Simulation summary

Formula  Symmetry  System  Theory  Remark  Result  measured
Hf2NbCr2N5  R3m, no. 160  -1% biaxial strain in the (0001) plane  DFT (LDA)  -  max. atomic spin moment ms 1.842 μB; mean in-plane stress σ∥ (positive = tensile) -5.021 GPa  -
PdIn  Pm-3m  -0.5% uniaxial strain along [001]  PET-MAD-S 1.6 (machine-learned potential)  without LO-TO splitting  highest Γ-point phonon frequency 133 cm⁻¹  -
GdYN2  P-6m2, no. 187  at 5 GPa  DFT-PBEsol  -  volume per atom 16.5 Å^3/atom  -
CO2  I-4m2  -  MACE-MPA-0 (machine-learned potential)  -  ΔHf -1.06 eV per atom  -
ordered Mg0.5Zn0.5O  P3m1, no. 156  +1.5% biaxial strain in the (0001) plane  rigid-ion Morse (force field)  -  volume per atom 11.9 Å^3/atom  -
W4NbC5  I4/mmm, no. 139  -  DFT-r2SCAN  doubtful: it includes the strain energy of another functional's geometry  ΔHf 0.06 eV per atom  -
MoWTe4  P-6m2  -  rVV10  -  ρ 8.173 g/cc; average distance from each atom to its closest neighbor 2.772 angstrom; a 3.605 angstrom; length of lattice vector c 14.27 angstrom; average W-site bond length (6 nearest neighbors) 2.774 angstrom  -
Ge5SnSiC5  Pm  -  DFT-PBEsol  -  volume per atom 13.9 Å^3/atom  -
Zn6S5Te  Cm, no. 8  +1% uniaxial strain along [100]  DFT-PBE  -  CBM effective mass 0.15 m0  -
NaSi2N3  Cmc21, no. 36  -  DFT-PBEsol  -  distance from Si to its farthest first-shell neighbor 1.768 angstrom  -
ordered Cd0.5Zn0.5In2O4  F-43m, no. 216  -0.75% uniaxial strain along [001]  DFT-PBE  -  volume per atom 13.9 Å^3/atom  -
AuAg2CuIn  R3m, no. 160  -  DFT-PBEsol  -  ΔHf 0.07 eV per atom  -
VO2(B)  -  -  DFT-PBE  -  average DOS within approximately ±0.4 eV of the Fermi level 0.413 states/eV per atom; spin polarisation in the vicinity of the Fermi level 92.30 %  -
GaB5P6  P31m, no. 157  -  PET-OMat-S (machine-learned potential)  -  Voigt–Reuss–Hill shear modulus 120.7 GPa; E_Hill 278.9 GPa; elastic stiffness coefficient c11 310.3 GPa; elastic stiffness coefficient c12 61.16 GPa; elastic stiffness coefficient c13 27.89 GPa; elastic stiffness coefficient c33 358.2 GPa  -
scacchite (MnCl2)  R-3m, no. 166  -  DFT (LDA)  not the ground state; doubtful  hole eff. mass (directional harmonic avg.) 1.404 m0  -
LaKO2  P63/mmc, no. 194  at 1 GPa  DFT-PBEsol  -  volume per atom 21.4 Å^3/atom  LaKO2 (R-3m) at ambient pressure: volume 18.49 Å³/atom (diffraction)
ordered Ta0.5Nb0.5O2  P-421m, no. 113  -  PET-OMat-S (machine-learned potential)  -  B0 228 GPa  -
ordered InSe0.75S0.25  P3m1, no. 156  -  DFT (LDA)  -  elastic stiffness coefficient c13 18.05 GPa; elastic stiffness coefficient c33 49.11 GPa; elastic stiffness coefficient c44 11.29 GPa  -
wurtzite InSb  -  +1.2% uniaxial strain along [11-20]  DFT-PBE  -  volume per atom 36.7 Å^3/atom  unstrained InSb (F-43m): volume 33.98 Å³/atom (diffraction)
ordered AlP0.875As0.125  R3, no. 146  on the lattice of Ga8P7As  DFT-PBEsol  -  CBM effective mass 0.19 m0  -
Zn3B2Ge3C2  P-6m2  -  DFT-PBEsol  -  average DOS within approximately ±0.2 eV of the Fermi level 0.206 states/eV per atom  -
TiSe2  P42/nmc  -  DFT-PBEsol  -  average DOS within approximately ±0.2 eV of the Fermi level 0.460 states/eV per atom  -
TiMoCo2Si2  Pmc21  at 8 GPa  PET-OMat-S+D3(BJ) (machine-learned potential)  -  volume per atom 11.9 Å^3/atom  -
Fe2PtCo  Pmm2, no. 25  -  PW91  -  calculated Eg 0.00 eV  -